{"compound": "CoAu₂Mo₂Te₅", "space_group": "P2₁/m", "method": "r2SCAN+rVV10", "volume per atom [Å^3/atom]": 23}
{"compound": "ordered Sb₂Se₂.₅S₀.₅", "space_group": "P2₁/c", "method": "r2SCAN+rVV10", "density [g/cc]": 5.52, "decomposition energy ΔE_d (compound minus competing phases) [meV atom⁻¹]": 1, "energy of cohesion [eV/atom]": 3.07}
{"compound": "SnWO₃", "space_group": "P2₁/c", "method": "r2SCAN+rVV10", "magnetic moment [μ_B/atom]": 0.0}
{"compound": "CuS2", "space_group": "C2/m", "method": "a learned potential, on a structure that the potential relaxed and DFT didn't", "V_MLIP (MLIP-relaxed geometry, not DFT-relaxed) [Å^3/atom]": 16.43, "ΔE_f with both energy and relaxation from an ML potential instead of DFT [eV/atom]": -0.141, "MLIP energy above competing phases (MLIP-relaxed structure, no DFT relaxation) [meV atom⁻¹]": 31, "experimental value": "CuS2 (P21): volume 15.50 Å³/atom (293 K, diffraction)"}